[PET-MAD-S 1.6 (machine-learned potential)] ordered Mg2RhSn0.5Ge0.5 (P-6m2): energy of formation = -0.46 eV/atom
[DFT-r2SCAN] TiScN2 (R-3m): lowest optical phonon at the zone centre (negative if imaginary) = 222.8 cm⁻¹, resistivity from phonons at 300 K (in the basal plane) = 15.47 μΩ cm, resistivity from phonons at 300 K (along c) = 14.55 μΩ cm, electron-phonon coupling constant λ = 0.454, electrons' mean free path at 300 K = 6.801 nm
[bond-order (force field)] zinc telluride (P6422), [1-100] axis strained uniaxially by -0.8% (remark: doubtful: it relaxed to a cell whose proportions differ from the given one's by over 8%): volume = 24.6 Å³/atom; vs lab value: unstrained ZnTe (F-43m): volume 28.08 Å³/atom (diffraction)
[DFT-PBEsol] ordered Sn0.25Si0.75 (P-3m1), under an applied pressure of 1.5 GPa (remark: without LO-TO splitting): top optical phonon = 475 cm-1
[vdW-DF3-opt1] AgBa2 (I4/mcm): energy of formation = -0.17 eV/atom
[DFT-r2SCAN] MnAgO2 (C2/m), (100) biaxial strain, ε_∥ = +2%, ε_⊥ = 0 (remark: not the ground state): lowest optical phonon at the zone centre (negative if imaginary) = 82.69 cm⁻¹
[DFT-PBEsol] PtCo3N (Pm-3m): bulk modulus = 266 GPa
[MACE-MPA-0 (machine-learned potential)] Pd2LaMgSi (I-4m2) (remark: without LO-TO splitting): top optical phonon = 285 cm-1
[HISS] LaCoO3 (Imma) (remark: doubtful): computed smallest direct gap = 3.690 eV; vs lab value: LaCoO3 (rhombohedral distorted perovskite, R-3c): band gap 0.6 eV
[PET-MAD-S 1.6 (machine-learned potential)] W5Ta3 (Im-3m): shear modulus (Hill average) = 81.77 GPa, Young's modulus (Hill average) = 215.5 GPa, elastic constant C11 = 299.8 GPa, elastic constant C12 = 145.6 GPa, elastic constant C44 = 85.05 GPa, Poisson's ratio (Hill average) = 0.318
[mBJ] ScLuB2O6 (R-3), [0001] axis strained uniaxially by -0.5%: computed band gap = 5.76 eV
[DFT-HSE06] ordered Ba0.5Ca1.5BeN2 (Amm2): computed band gap = 1.39 eV
[SG4] SrMgRh2N2 (P4/mmm): volume = 15.7 Å³/atom
[DFT-PBEsol] LiSe (Cmce): volume = 18.2 Å³/atom
[DFT (LDA)] PbFe2Ti (Fm-3m) (remark: without LO-TO splitting): top optical phonon = 255 cm-1
[DFT-r2SCAN] Ru2SrO6 (P-31m), -3% equibiaxial strain in (0001): lowest optical phonon at the zone centre (negative if imaginary) = 108.8 cm⁻¹
[DFT-r2SCAN] Ga2Zr4CN (P-3m1): computed band gap = 0.00 eV
[PBEsol+DMFT] vanadium digermanide (I4/mmm): largest lasting moment of a d shell in the paramagnet = 0.196 μB, largest instantaneous moment of a d shell = 1.901 μB, mass enhancement of the quasiparticles = 1.249
[DFT-r2SCAN] CuRuHfMg (F-43m): electron-phonon coupling constant λ = 0.405, electrons' mean free path at 300 K = 6.095 nm
[PET-OMat-S (machine-learned potential)] LuCuSi (P63mc), +1% biaxial strain in the (0001) plane: volume = 17.3 Å³/atom; vs lab value: unstrained LuCuSi (P63/mmc): volume 17.33 Å³/atom (diffraction)
[PBEsol+SOC] FeCoNi2 (P4/mmm): net moment = 1.38 μB/atom
[DFT-PBEsol] In2MgSe3S (P1): volume = 27.1 Å³/atom
[DFT-r2SCAN] Ga5InBSb7 (R3m): density = 5.584 g/cm³, mean distance to the nearest neighbour = 2.590 Å, lattice constant a = 4.294 Å, lattice constant c = 74.10 Å, mean distance from the Sb site to its first shell of neighbours = 2.638 Å
[DFT-r2SCAN] Zn3V (Fm-3m) (remark: doubtful: differences from other cells or methods may come from unequal k-meshes, smearings or other settings): largest spin moment on one atom = 2.299 μB
[DFT-r2SCAN] TiNa2Se3 (Imm2): volume = 30.2 Å³/atom
[rev-vdW-DF2] strontium disilicide (Pnma) (remark: doubtful: it includes the strain energy of another functional's geometry): energy of formation = -0.31 eV/atom; vs lab value: SrSi2 (I41/amd): formation enthalpy -120.9 kJ/mol (298 K, Knudsen effusion mass spectrometry and weight loss)
[SevenNet-l3i5 (machine-learned potential)] lithium thioantimonate (I-42m): energy of formation = -0.85 eV/atom
[MACE-MPA-0 (machine-learned potential)] ZrNiO3 (R-3), +1.5% equibiaxial strain in (10-10): volume = 12.0 Å³/atom
[DFT-PBEsol] CoFeB2 (Imm2): bulk modulus = 277 GPa
[r2SCAN+SOC] Ta3WSi2 (Fmm2): volume = 15.6 Å³/atom
[SG4] CdCu2GeSeTe3 (Cm): energy of formation = -0.15 eV/atom
[DFT-PBEsol] InCd2AgSe4 (I-42m): bulk modulus = 53 GPa